PET-OMAD-S (machine-learned potential) gives Ge2 Mg4 N8 Si1 Sn1 (P1, No. 1) a ΔHf of -0.78 eV/atom.
GGA-PBE predicts that the Ni1 Pd1 Pt2(110) surface (Pmmm, No. 47) (8.9 Å thick) has a surface energy γ of 1.48 J m⁻².
PBE+D3(BJ) gives Sb4Se3SI4 (Pm) a density ρ of 5.782 g cm⁻³, a mean nearest-neighbour distance of 2.789 angstrom, a lattice constant a of 8.577 angstrom, a cell length b of 4.095 angstrom, a cell length c of 10.33 angstrom and an angle between the a and c axes of the conventional cell of 90.42 deg.
r²SCAN gives Zn substituting for Al (site 2 of 2) in Al3BN4 (Cmc21) (1 in 18) a lattice constant a of 6.030 angstrom, a cell length b of 10.32 angstrom, a cell length c of 4.738 angstrom, an average bond length at the dopant site (4 nearest neighbors) of 1.968 angstrom and a volume change per atom of 0.484 %.
GGA-PBEsol predicts that the Pt1 Si2 Ti1(010) surface (P2_1/m, No. 11) (7.4 Å thick) has an E_vac − EF of 4.47 eV.
HSE06@PBE gives a neutral C vacancy in CdZnC4N4S4 (I-4) (28-atom cell) a calculated electronic gap between occupied and empty levels of 2.186 eV, a cell spin magnetic moment of 2 μ_B and a max. atomic spin moment ms of 0.410 μ_B.
HSE06@PBE predicts that scheelite-type silver perrhenate has a calculated band-gap energy of 3.78 eV.
r2SCAN+D4 predicts that Hg3 S2 Te1 (C2, No. 5) has a calculated width of the largest electronic gap close to EF of 0.851 eV and a calculated electronic gap between occupied and empty levels of 0.851 eV.
WC predicts that the Co1 Si1 V1(100) surface (Pnma, No. 62) (8.9 Å thick) (remark: doubtful: it includes the strain energy of another functional's geometry) has a surface energy γ of 3.56 J m⁻².
LDA gives a tin-on-aluminum substitution (next to 8 Al and 4 Ti) in Al1 Ga1 Ti1 (I-4m2, No. 119) (1 out of 8) a density of electronic states g(E) within roughly 0.4 eV on either side of the Fermi level of 0.484 states/eV per atom.
r2SCAN+rVV10 predicts that the Li1 Ni1 O1 S1(11-20) surface (P3m1, No. 156) (4.5 Å thick) has an E_vac − EF of 5.21 eV.
GGA-PBE gives O2 Pb4 Se1 Te1 (P2/m, No. 10) (remark: doubtful) a shear modulus (VRH average) of 16.32 GPa, a Hill-averaged Young's modulus of 44.75 GPa, a Poisson's ratio νH in the Hill approximation of 0.371, an isotropic aggregate VP of 2.973 km s⁻¹, a polycrystalline shear wave velocity of 1.345 km s⁻¹ and a Debye characteristic temperature from elastic data of 155.3 K.
GGA-PBE predicts that the Al3 As3 Bi2 Ga3 Sb1(010) surface (Cm, No. 8) (19.2 Å thick) has an ionization potential (IP) of 4.28 eV.
r2SCAN+rVV10 gives the (001) surface of TiGe2O6 (C2) (11.6 Å film) an electron affinity (EA) of 4.65 eV.
PBEsol+D3(BJ) predicts that a (110) film of Cd2As2O7 (about 11 Å thick, with S for the outermost O) has a calculated band-gap energy of 1.82 eV.
r²SCAN gives a tin-on-phosphorus substitution (site 4 of 7) in Al4 Ga3 P7 (R3m, No. 160) (Sn doping level: 14.3%) (remark: doubtful) a cell spin magnetic moment of 0.306 μ_B and a max. atomic spin moment ms of 0.066 μ_B.
HSE03 predicts that ordered In0.375Ga0.625As (Cm, No. 8) has a calculated band-gap energy of 0.66 eV.
LDA gives a neutral phosphorus antisite on the zinc site in zinc germanium phosphide (P-4m2, No. 115) (relative to the pure elements, supercell of 32 atoms) (remark: doubtful: it includes the strain energy of another functional's geometry) a defect formation energy of 2.77 eV.
GGA-PBE gives the Bi3 Ga2 In1(100) surface (I-4m2, No. 119) (9.3 Å thick) (remark: doubtful) a density of electronic states g(E) within roughly 0.2 eV on either side of the Fermi level of 0.063 states/eV per atom.
LDA gives ordered Si0.5Sn0.25Ge0.25 (P-4m2, No. 115) a bulk elastic modulus of 72 GPa.
GGA-PBE predicts that a germanium-on-aluminum substitution in Al1 Sc2 (P6_3/mmc, No. 194) (1 out of 12) (remark: doubtful) has a density of electronic states g(E) within roughly 0.4 eV on either side of the Fermi level of 1.081 states/eV per atom.
Measurements on bulk ZrTiO4 (alloy, Pbcn) find a band gap of 3.65 eV (diffuse reflectance at room temperature). r²SCAN gives the (010) surface of ZrTiO4 (P21/m) (7.7 Å film) a calculated minimum direct energy gap of 4.233 eV.
GGA-PBE predicts that ordered InP0.5Sb0.5 (R3m, No. 160) has a V/N of 31.2 Å³/atom.
LDA gives a bromine-on-sulfur substitution (site 7 of 7) in Mo2 S7 Se1 Ta2 (P3m1, No. 156) (1 out of 21) (remark: doubtful) a density of electronic states g(E) within roughly 0.4 eV on either side of the Fermi level of 0.306 states/eV per atom.